First-principles data

NiAg8 in I4/mmm; EAM (force field); elastic stiffness constant C$_{44}$: 53.03 GPa; VRH Poisson's ratio: 0.358; isotropic aggregate V$_{P}$: 3.926 km s⁻¹; polycrystalline shear wave velocity: 1.848 km s⁻¹; Θ$_{D}$ (elastic): 243.0 K
MgTi$_{4}$Rh$_{5}$ in No. 123, (110) surface, slab thickness = 8.8 Å; optB88-vdW (remark: doubtful: it includes the strain energy of another functional's geometry); surface energy per unit area: 1.8 J m-2
Mo$_{3}$B$_{2}$ in No. 127, sulfur substitutional on boron (S$_{B}$), 1 of 12 replaced; PBEsol; density of states within about 0.4 eV of the Fermi energy: 0.558 states/eV per atom
LuSi$_{2}$NbO$_{8}$ in No. 82, neutral niobium vacancy (V$_{Nb}$), supercell of 48 atoms; PBEsol; net magnetic moment of the simulation cell (spin only): 5 μB; maximum local spin moment: 0.436 μB
BaLaFeO$_{4}$ in No. 107, (100) surface, slab thickness = 5.6 Å; HSE06; electron affinity χ: 2.2 eV
Fe$_{6}$Co$_{3}$Ni$_{3}$Pt$_{2}$ in No. 38; PBEsol; mean nearest-neighbour (NN) distance of nickel for a coordination number of 8: 2.458 Å
Mn$_{5}$Al$_{8}$ in No. 160, arsenic substitutional on aluminum (As$_{Al}$) (next to 9 Al and 3 Mn), 1 of 16 replaced; LDA (remark: doubtful: it includes the strain energy of another functional's geometry); energy of substitution: 0.8 eV
Mg2Co2Si in P4/mbm; LDA (remark: doubtful: it includes the strain energy of another functional's geometry); formation energy: -0.3 eV atom⁻¹
La$_{3}$CuSiS$_{7}$ in No. 173, arsenic substitutional on sulfur (As$_{S}$) (site 3 of 3), 1 of 28 replaced; PBEsol; theoretical maximum bandgap in the neighbourhood of the Fermi energy: 1.058 eV; theoretical highest occupied to lowest unoccupied eigenvalue gap: 0.169 eV
MoPd12 in Im-3, (001) surface, 11.0 Å film; PBEsol; surface energy per unit area: 2.0 J m-2
Sr2SnO4 in Cmce; HISS; theoretical maximum bandgap in the neighbourhood of the Fermi energy: 5.863 eV; theoretical highest occupied to lowest unoccupied eigenvalue gap: 5.863 eV; vs measured: optical gap 4.6 eV (roughly, at an unstated temperature, by optical absorption)
W$_{2}$TiVO$_{8}$ in No. 44, neutral oxygen vacancy (Vac$_{O}$) (site 2 of 4), 36-atom cell, chemical potentials of the pure elements; r2SCAN+D3(BJ) (remark: doubtful: it includes the strain energy of another functional's geometry); energy of formation: 4.4 eV
RuFeAl$_{2}$ in No. 225, (110) surface, slab thickness = 8.3 Å; r2SCAN (remark: doubtful); vacuum work function: 4.7 eV
Si$_{4}$C in No. 5, neutral carbon vacancy (V$_{C}$), supercell of 40 atoms; DD-r2SCANH; theoretical maximum bandgap in the neighbourhood of the Fermi energy: 0.374 eV; theoretical highest occupied to lowest unoccupied eigenvalue gap: 0.374 eV; vs measured: Si0.8C0.2 (alloy, amorphous): band gap 2.0 eV (film, plasma-deposited from SiH4 and C2H4)
CuCd$_{2}$InSe$_{4}$ in No. 8; r2SCAN; theoretical E$_{gap}$: 0.0 eV; vs measured: CuCd2InSe4 (alloy, F-43m): band gap 1.05 eV
La$_{3}$ScNi$_{8}$ in No. 8, neutral lanthanum vacancy (V$_{La}$) (next to 1 La, 12 Ni and 3 Sc), 36-atom cell, chemical potentials of the pure elements; N12 (remark: doubtful: it includes the strain energy of another functional's geometry); energy of formation: -0.3 eV
NiO2 in R-3m, sheet, 3 layers; HSE06+D3; ionization energy: 9.7 eV
PdAu$_{2}$In$_{3}$Sn in No. 2; PET-OMAD-S (machine-learned potential); incompressibility: 66 GPa
CuAuInAlTe$_{4}$ in No. 5; HSE06; lattice parameter a: 8.800 Å; unit-cell edge length b: 12.50 Å; c lattice constant: 6.222 Å; density: 6.263 g cm⁻³; average nearest-neighbor distance ⟨d$_{NN}$⟩: 2.649 Å; mean nearest-neighbour (NN) distance of copper for a coordination number of 4: 2.596 Å
InGa$_{2}$PAs$_{2}$ in No. 156, neutral arsenic vacancy (V$_{As}$) (next to 4 In), 36-atom cell, chemical potentials of the pure elements; r2SCAN+D4; energy of formation: 2.0 eV
TaPt$_{3}$Ni in No. 15, (001) surface, slab thickness = 4.4 Å; HSE12s; density of states within about 0.2 eV of the Fermi energy: 0.570 states/eV per atom
WCr$_{3}$ in No. 225, neutral oxygen interstitial (O$_{i}$), supercell of 32 atoms; r2SCAN (remark: doubtful: a missing or small moment may come from starting with too little spin, or none); density of states within about 0.4 eV of the Fermi energy: 0.718 states/eV per atom
MoSi2 in Pnma, Re substituting for Mo, 12.5% Re; rVV10; density of states within about 0.4 eV of the Fermi energy: 0.128 states/eV per atom
ordered Sn$_{0.5}$Ge$_{0.5}$O$_{2}$ in No. 47, (100) surface, slab thickness = 7.6 Å; rigid-ion Morse (force field); surface energy per unit area: 2.4 J m-2
Cr8Rh in I4/mmm, neutral Cr vacancy (14-fold site), 27-atom cell; PBEsol; density of states within about 0.4 eV of the Fermi energy: 1.027 states/eV per atom
La$_{3}$BiSe$_{2}$ in No. 164; rVV10; density of states within about 0.4 eV of the Fermi energy: 0.557 states/eV per atom
SrS$_{3}$ in No. 113; PBEsol; formation energy: -1.1 eV atom⁻¹
Y2CoAl in P4/mmm, Ge substituting for Al, 1 in 8; r2SCAN; density of states within about 0.4 eV of the Fermi energy: 0.456 states/eV per atom; spin polarization near E$_{F}$: 17.72 %; net magnetic moment of the simulation cell (spin only): 6.885 μB; maximum local spin moment: 1.589 μB
Ba$_{2}$Ag in No. 157, cadmium substitutional on silver (Cd$_{Ag}$) (site 1 of 2), 1 of 9 replaced; r2SCAN; lattice parameter a: 9.081 Å; c lattice constant: 5.389 Å; average distance from the dopant site to its 9 nearest neighbors: 3.662 Å; volumetric strain based on volume per atom: 0.962 %
Hf$_{2}$Zr$_{2}$MoC$_{5}$ in No. 160; MS-B86bl; density of states within about 0.4 eV of the Fermi energy: 0.226 states/eV per atom
SrV$_{4}$O$_{10}$ in No. 2; SCAN+rVV10; maximum local spin moment: 0.813 μB
SnAs in No. 194, (10$\bar{1}$0) surface, slab thickness = 3.4 Å; PBEsol (remark: doubtful); vacuum work function: 4.6 eV